InSnSiN3 (space group P6_3) by r²SCAN+rVV10 → formation energy -0.36 eV per atom
NiNb2N4 (space group Pmc2_1) by DFT-r2SCAN → formation energy -0.66 eV per atom
K2GaAlS4 (space group I-4) by DFT-r2SCAN → formation energy -1.33 eV per atom
CuAuSe (space group Pnma) by r²SCAN+rVV10 → formation energy -0.05 eV per atom
CuTiO2(TeO3) (space group P2_1/c) by r²SCAN+rVV10 → formation energy -1.84 eV per atom
AgCu2AsO4 (space group P-42c) by r²SCAN+rVV10 → formation energy -0.76 eV per atom
MnFe2F8 (space group Cmmm) by DFT-HSE06 → formation energy -2.74 eV per atom
ScBi3As4 (space group P4/mmm) by r²SCAN+rVV10 → formation energy -0.16 eV per atom
TbTiVN4 (space group Pnma) by DFT-r2SCAN → formation energy -1.34 eV per atom
K3SrF5 (space group P4/nmm) by DFT-r2SCAN → formation energy -3.31 eV per atom
X1 phase Y2SiO5 by r²SCANh → formation energy -3.67 eV per atom [experiment: Y2SiO5 (C2/c): formation enthalpy -2868 kJ/mol (high-temperature drop solution calorimetry)]
beta-HgCrO4 by DFT-r2SCAN → formation energy -1.33 eV per atom
Fe3Ni24Si5 (space group Pm-3m) by DFT-r2SCAN → formation energy -0.29 eV per atom
TeSe (space group P1) by r²SCAN+rVV10 → formation energy -0.01 eV per atom
GeN2 (space group I-4m2) by DFT-r2SCAN → formation energy 0.59 eV per atom
LiV2F6 (space group P321) by r²SCAN+U → formation energy -3.15 eV per atom
Cu3InO3 (space group P-1) by DFT-r2SCAN → formation energy -0.88 eV per atom
CsZr2F9 (space group I-42m) by r²SCAN+rVV10 → formation energy -3.92 eV per atom
Ba2Ta4Se3S5 (space group Pm) by r²SCAN+rVV10 → formation energy -1.43 eV per atom
Pd5Ag2Si3 (space group P2_1/m), spin polarization neglected by DFT-r2SCAN → formation energy -0.47 eV per atom
Mg2Mn3Si (space group C2) by DFT-r2SCAN → formation energy -0.10 eV per atom
PdP (space group Pnma), no spin by r²SCAN+rVV10 → formation energy -0.28 eV per atom
La8Zr5Tc3O28 (space group R-3m) by DFT-r2SCAN → formation energy -3.38 eV per atom
ScTa3N6 (space group Cm) by DFT-r2SCAN → formation energy -1.36 eV per atom